| compound | symmetry | functional | remark | result | experiment |
|---|---|---|---|---|---|
| NaFeTiO<sub>4</sub> | No. 26 | r²SCAN+U | - | formation energy -2.47 eV per atom | - |
| BaAu<sub>2</sub>InSn | No. 119 | r2SCAN meta-GGA | metallic, and in good metals electrons carry most of the heat | Wiedemann–Franz estimate of κ<sub>e</sub> at T = 300 K 30 W/m-K; ratio of bulk modulus to shear modulus 2.73; P-wave velocity V<sub>P</sub> 3.12 km s⁻¹; S-wave velocity V<sub>S</sub> 1.55 km s⁻¹; average sound velocity 1.74 km s⁻¹; θ<sub>Debye</sub> 174 K; minimum lattice thermal conductivity 0.39 W/m-K | - |
| BaCu<sub>2</sub>Ga<sub>5</sub> | No. 71 | r2SCAN meta-GGA | - | barium 5p occupation number per atom 5.9; centroid of the occupied Ba 5p PDOS (E<sub>F</sub> = 0) -13.51 eV; copper 3d occupation number per atom 9.7; centroid of the occupied Cu 3d PDOS (E<sub>F</sub> = 0) -3.73 eV; gallium 4s occupation number per atom 1.2; centroid of the occupied Ga 4s PDOS (E<sub>F</sub> = 0) -6.16 eV | - |
| Ca<sub>4</sub>PS<sub>2</sub>Br | No. 10 | HSE06 hybrid DFT | - | computed energy band gap 1.52 eV | - |
| CdIrF6 | R-3 | r2SCAN meta-GGA | - | Ir–F nearest-neighbor distance 1.94 angstrom; Cd–F nearest-neighbor distance 2.23 angstrom | - |
| BaY<sub>2</sub>In<sub>3</sub> | No. 123 | r2SCAN meta-GGA | - | shear modulus G 23.1 GPa; tensile modulus 59.2 GPa; Poisson's ratio σ 0.28; crystallographic density D<sub>x</sub> 6.08 g/cm3; K 45.7 GPa; universal elastic anisotropy index 2.5 | - |
| AmTaF7 | P21/m | r2SCAN meta-GGA | - | formation energy -3.68 eV per atom | - |
| Ba<sub>3</sub>Sr<sub>3</sub>Sb<sub>4</sub>As<sub>2</sub> | No. 189 | r²SCAN+rVV10 | - | formation energy -1.20 eV per atom | - |
| SrMnO<sub>3</sub> | No. 12 | HSE06 hybrid DFT | - | computed minimum vertical gap between the valence and conduction bands 3.96 eV | SrMnO3 (4H hexagonal perovskite, P63/mmc): band gap = 2.5 eV (film, UV-Vis transmission) |
| La<sub>4</sub>C<sub>7</sub> | No. 14 | r2SCAN meta-GGA | - | linear pressure coefficient of E<sub>g</sub> -5.2 meV/GPa; computed derivative of the band gap with respect to ln V 0.51 eV; computed change in the smallest direct energy gap per unit volumetric strain 0.11 eV; K 96.4 GPa | - |
| Bi<sub>2</sub>GeS<sub>4</sub> | No. 62 | r²SCAN+rVV10 shifted to the HSE06 gap | - | computed energy difference ΔE (absorption onset minus band gap) 0.21 eV; lowest photon energy with direct absorption coefficient α<sub>dir</sub> ≥ 10 μm⁻¹ 2.20 eV; optical absorption coefficient for vertical transitions at a wavelength of 589 nm 6.0 per μm; ideal solar cell efficiency η (thickness L = 0.5 μm, direct absorption) 25.4 % | - |
| LaMgRu | No. 189 | r2SCAN meta-GGA | - | La 5d PDOS at E<sub>F</sub> (states/eV/La atom) 0.66; La 4f PDOS at E<sub>F</sub> (states/eV/La atom) 0.068; Ru 4d PDOS at E<sub>F</sub> (states/eV/Ru atom) 0.65 | - |
| Rb<sub>2</sub>MoO<sub>2</sub>F<sub>4</sub> | No. 40 | r²SCAN shifted to the HSE06 gap | - | lowest photon energy with direct absorption coefficient α<sub>dir</sub> ≥ 1 μm⁻¹ 5.24 eV; computed energy difference ΔE (absorption onset minus band gap) 0.12 eV; lowest photon energy with direct absorption coefficient α<sub>dir</sub> ≥ 10 μm⁻¹ 6.12 eV; optical absorption coefficient for vertical transitions at a wavelength of 589 nm 0.00 per μm; ideal solar cell efficiency η (thickness L = 0.5 μm, direct absorption) 0.0 % | - |
| Ag<sub>6</sub>Si<sub>2</sub>O<sub>7</sub> | No. 13 | r2SCAN meta-GGA | - | zz component of the Si electric-field-gradient tensor in its principal axis system 1.90 ×10²¹ V/m²; η of the EFG at Si 0.67 | - |
| Mg<sub>4</sub>HfTa<sub>3</sub>N<sub>8</sub> | No. 166 | r2SCAN meta-GGA | metallic, and in good metals electrons carry most of the heat | ratio of bulk modulus to shear modulus 1.40; P-wave velocity V<sub>P</sub> 6.93 km s⁻¹; S-wave velocity V<sub>S</sub> 4.20 km s⁻¹; average sound velocity 4.64 km s⁻¹; θ<sub>Debye</sub> 629 K; minimum lattice thermal conductivity 1.8 W/m-K | - |
| Sc<sub>5</sub>TiCu<sub>6</sub> | No. 71 | r2SCAN meta-GGA | - | λ<sub>dip</sub> (reflectance) 490 nm; dip reflectance 33 % | - |